Calculated properties

At the r2SCAN+rVV10 level, MnCl₃ (R3̄m, no. 166) shows a formation energy of -1.3 eV/atom.

According to r2SCAN, Ti₂NaKO₅ (Cmme, no. 67) has a density of 3.05 g/cm³, an energy above competing phases of 72 meV/atom and a cohesive energy of 5.68 eV/atom.

At the PBE level, Sm₃O₄Br (P4/mmm, no. 123) (remark: 4f moments left out) shows a magnetic moment of 0.0 μB/atom.

In experiments on CaNiN (P42/mmc), the volume is 14.98 Å³/atom (diffraction). According to PBE, CaNiN (P42/mmc) has a volume of 15 Å³/atom.

In experiments on KMnF4 (P21/c), the ordered moment is 2.83 μB (for Mn, 1.5 K, neutron powder diffraction). According to r2SCAN+U+rVV10, KMnF4 (C2/m) (remark: the magnetic order is undecided) has a largest atomic moment of 3.23 μB, a magnetisation of 0.53 T and a lead of parallel spins over the best other order of 0.0 meV per magnetic atom.

According to r2SCAN, Ni₄RbAs₂ (R3̄m, no. 166) has a magnetic moment of 0.0 μB/atom.

According to r2SCAN+rVV10, Ba₂NCl (R3̄m, no. 166) has a formation energy of -1.7 eV/atom.

At the r2SCAN+U level, CoF₂ (P3̄1m, no. 162) shows a magnetic moment of 0.3 μB/atom.

At the PBE level, NbCuK₂Se₄ (Fddd, no. 70) shows a calculated band gap of 1.2 eV.

According to r2SCAN, Li5Cd2Pb2 (P-3m1) has a calculated band gap of 0.0 eV.

At the r2SCAN+U level, V₂CoO₅F₂ (C2/m, no. 12) shows a calculated least direct gap of 1.18 eV.

According to HSEsol, NaAlSiS4 (I222) has a calculated least direct gap of 4.32 eV, a density of 2.17 g/cm³ and an energy above competing phases of -7 meV/atom.

According to r2SCANh, Cs₂TeO₃ (P3̄, no. 147) has a formation energy of -1.6 eV/atom.

At the r2SCAN level, Ag₃P₃H₄ (C2/c, no. 15) shows a density of 4.01 g/cm³ and a cohesive energy of 2.77 eV/atom.

At the r2SCAN+rVV10 level, RuCsCl₃ (Pm3̄m, no. 221) shows a density of 4.68 g/cm³, an energy above competing phases of 258 meV/atom, a cohesive energy of 3.49 eV/atom and a states at Fermi level of 0.86 per eV per atom.

At the r2SCAN+D4 level, ZnSe2 (P-421m) shows a density of 5.04 g/cm³ and an energy above competing phases of 100 meV/atom.

At the r2SCAN level, Cr₃SbS₆ (R3, no. 146) shows a formation energy of -0.8 eV/atom.

At the PBE level, Be₂BO₂N (R3m, no. 160) shows a magnetic moment of 0.0 μB/atom.

According to r2SCAN, BaLaTiMoO6 (Pc) has a formation energy of -3.1 eV/atom.

At the DD-r2SCANH with spin-orbit coupling level, GaSeBr (Pnnm) shows an excess of the least direct gap over the band gap by DD-r2SCANH of 0.00 eV.

According to G0W0 with the Bethe-Salpeter equation (from r2SCAN), LiF·2H₂O (I4̄2d, no. 122) (remark: estimated for the indirect exciton, with the direct one at 9.25 eV) has a calculated optical gap by G0W0 and the Bethe-Salpeter equation of 8.99 eV.

Experimentally, MgSnB2O6 (R-3) has a volume of 9.55 Å³/atom (diffraction). At the r2SCAN level, MgSnB₂O₆ (R3̄c, no. 167) shows a volume of 10 Å³/atom.

According to r2SCAN, V₂Cu₃Rb₂S₈ (C2, no. 5) has a formation energy of -1.0 eV/atom.

According to PBE, CdHfO3 (R32) has a calculated least direct gap of 2.51 eV.